CdZn5Te6 (space group P3m1, trigonal) was studied in r2SCAN, where its volume equals 29.6 A^3/atom.
Within r2SCAN, Pd2AgZn (space group P-1, triclinic) is found to have a lattice parameter a of 2.876 Å, a b of 4.749 Å, a c lattice constant of 4.814 Å, a D_calc of 10.59 g/cc, an average nearest-neighbor distance of 2.626 Å and an average bond length from Ag to its 12 closest atoms of 2.804 Å.
CaAgP (space group F-43m, cubic) was studied in vdW-DF-cx, where its volume equals 21.4 A^3/atom. When CaAgP (P-62m) is measured, the volume is 19.93 Å³/atom (diffraction).
NbIrPb (space group F-43m, cubic) was studied in WC, where its calculated E_g (direct) equals 1.167 eV.
Within r2SCAN, CsRbLiRhBr6 (space group P3m1, trigonal) (-1.5% biaxial strain in the (11-20) plane) is found to have a volume of 30.4 A^3/atom.
TiAuCl6 (space group P-1, triclinic) was studied in r2SCAN+D3(BJ), where its electronic density of states near the Fermi level (within about 0.2 eV) equals 0.122 states/eV per atom, its spin polarization ratio near the Fermi energy equals 15.31 % and its largest local spin magnetic moment μ_spin equals 0.394 Bohr magnetons.
Within HISS, ordered Ca2AuSb0.5P0.5 (space group P2/m, monoclinic) (on the lattice of Ca4Au2AsP) is found to have an electronic density of states near the Fermi level (within about 0.2 eV) of 0.110 states/eV per atom.
ordered In0.2Ga0.8P0.8Sb0.2 (space group R3m, rhombohedral) was studied in r2SCAN, where its volume equals 22.9 A^3/atom.
SrPdO3 (space group C2/m, monoclinic) (-1% biaxial strain in the (010) plane) was studied in PBEsol, where its total energy per atom referenced to zero strain equals 1.892 meV per atom and its average in-plane stress (σ_xx + σ_yy)/2 (tensile > 0) equals -2.291 GPa.
Within PBEsol, Ca2Sn3O8 (space group C2/m, monoclinic) is found to have a volume of 13.8 A^3/atom.
ordered In0.5Al0.5P0.25Sb0.25As0.5 (space group Pm, monoclinic) was studied in r2SCAN+SOC, where its volume equals 26.3 A^3/atom.
KLiS (space group P-6m2, hexagonal) was studied in PBEsol, where its C33 equals 49.26 GPa, its C44 equals 13.23 GPa, its polycrystalline Poisson's ratio ν (Hill average) equals 0.232, its polycrystalline P-wave velocity equals 5.269 km s⁻¹, its isotropic aggregate V_S equals 3.112 km s⁻¹ and its θ_D^el equals 363.8 K.
Within r2SCAN, L10 NiFe (+1.5% uniaxial strain along [100]) (remark: without LO-TO splitting) is found to have a highest Γ-point phonon frequency of 305 1/cm.
Ga2S2Te (space group I4_1md, tetragonal) was studied in DSH, where its calculated band-gap energy equals 3.54 eV.
Within r2SCAN, Ga4AlAs3N2 (space group C2, monoclinic) is found to have a hole effective mass (harmonic mean over directions) of 0.881 m0, a maximum phonon frequency at Γ (simulation cell) of 585.6 1/cm and an E_mix (ref. Ga4AlN5 and Ga4AlAs5, both I-4) of 180.6 meV per atom.
Within optB88-vdW, V2Mn (space group I4/mmm, tetragonal) (-1% biaxial strain in the (110) plane) is found to have an electronic density of states near the Fermi level (within about 0.2 eV) of 0.505 states/eV per atom, an average Fermi velocity of 5.188 10⁵ m/s, a total energy per atom referenced to zero strain of 2.792 meV per atom and an average in-plane stress (σ_xx + σ_yy)/2 (tensile > 0) of -3.661 GPa.
Within GW (G₀W₀@r2SCAN), LaAuS2 (space group Pnnm, orthorhombic) is found to have a calculated E_g (direct) of 2.387 eV.
Within B3LYP, antiperovskite Ca3NBi (space group Pm-3m) (at 0.5 GPa) is found to have a calculated E_g (direct) of 1.584 eV.
Sc3Pd2Zn3Si (space group P-62m, hexagonal) was studied in LDA (remark: doubtful), where its electronic density of states near the Fermi level (within about 0.2 eV) equals 0.504 states/eV per atom.
ordered Ga0.25Al0.75N (space group P3m1, trigonal) (+1.5% uniaxial strain along [0001]) was studied in HSE06, where its calculated band-gap energy equals 4.56 eV. In the lab, Ga0.25Al0.75N (alloy, wurtzite, P63mc) shows a band gap of 5.25 eV (film, 300 K, deep-UV photoluminescence).
ordered Cd0.6Mg0.4Se (space group R3m, rhombohedral) (+2.4% shear strain between [1-100] and [11-20]) was studied in r2SCAN, where its total energy per atom referenced to zero strain equals 0.936 meV per atom and its τ equals 0.449 GPa.
Within LDA, NaSbS3 (space group Cmc2_1, orthorhombic) is found to have a formation energy of -0.56 eV atom⁻¹.
Within r2SCAN, lithium aluminum disulfide (LiAlS2) (space group P6_3/mmc, hexagonal) is found to have a calculated band-gap energy of 2.41 eV.
Within r2SCAN+SOC, WRu3 (space group Cmmm) (on the lattice of WMo3) is found to have an electronic density of states near the Fermi level (within about 0.2 eV) of 1.785 states/eV per atom and an average Fermi velocity of 2.620 10⁵ m/s.
ordered Zr2Ni2Al0.5Ga0.5Sb (space group I-4, tetragonal) was studied in r2SCAN, where its formation energy equals -0.78 eV atom⁻¹.
C15 NbCo2 (space group Fd-3m) (+2% uniaxial strain along [111]) was studied in SevenNet-0 (machine-learned potential), where its lowest zone-center optical phonon frequency (negative if imaginary) equals 47.51 1/cm.
CuPtSn8 (space group C222, orthorhombic) was studied in PET-MAD-S 1.6 (machine-learned potential), where its volume equals 24.1 A^3/atom.
Within PBEsol, Pd5Zn2Cu (space group I4/mmm, tetragonal) is found to have a G_Hill of 51.22 GPa, an E_VRH of 140.3 GPa, a C11 of 197.6 GPa, a C12 of 176.5 GPa, a C13 of 163.6 GPa and a C33 of 209.2 GPa.
Within r2SCAN, Cd2Zn2S3Se (space group Cmm2) (+1.2% uniaxial strain along [010]) is found to have an ε_s of 9.3.
Within r2SCAN+rVV10, ZnAu2F8 (space group C2/m, monoclinic) is found to have a mean Zn-site bond distance (CN = 6) of 2.035 Å.
ordered Cd0.6Zn0.4S (space group I-4m2, tetragonal) was studied in HSE03+SOC, where its calculated E_g (direct) equals 2.210 eV.
Within vdW-DF-cx, NiPdAg2O4 (space group P2/m, monoclinic) (-1% biaxial strain in the (001) plane) is found to have a volume of 12.4 A^3/atom.